Simulation summary

Task: estimate the DFT-HSE06 result for Ca₄Mn₄Sn₃Ge in I4mm (keeping the Sr₄Mn₄Sn₃Ge lattice).
Answer: theoretical band gap 0.0 eV

Task: estimate the PET-MAD-S 1.6 (machine-learned potential) result for Sc₂GeS in R3̄m.
Answer: elastic constant C44 68.79 GPa, Poisson's ratio (Hill average) 0.247, longitudinal speed of sound in a polycrystal 5.925 km/s, transverse speed of sound in a polycrystal 3.435 km/s and elastic Debye temperature 421.7 K

Task: estimate the DFT-PBEsol result for InBiO3 in R-3.
Answer: theoretical smallest direct gap 1.594 eV

In experiments on BaSiN2 (Cmce), the volume is 15.09 Å³/atom (150 K, diffraction).
Q: What does DFT-PBEsol give for BaSiN₂ in I4̄2d?
A: The volume is 14 Å³/atom.

Task: estimate the DFT-r2SCAN result for NbNiCuAl in F4̄3m.
Answer: density 7.432 g/cm³, mean distance to the nearest neighbour 2.600 Å, lattice constant a 6.004 Å and mean distance from the Nb site to its 8 nearest neighbours 2.600 Å

Task: estimate the DFT-r2SCAN result for YNbSe₄ in C2/c.
Answer: shortest distance from Nb to its first shell of neighbours 2.444 Å and longest distance from Nb to its first shell of neighbours 2.721 Å

Task: estimate the DFT (LDA) result for Pt2CuAl in Pmmm.
Answer: volume 13 Å³/atom

Task: estimate the HLE16 result for Na₃TaSSe₃ in R3m (remark: doubtful).
Answer: hole mass (harmonic mean over directions) 6.523 m_e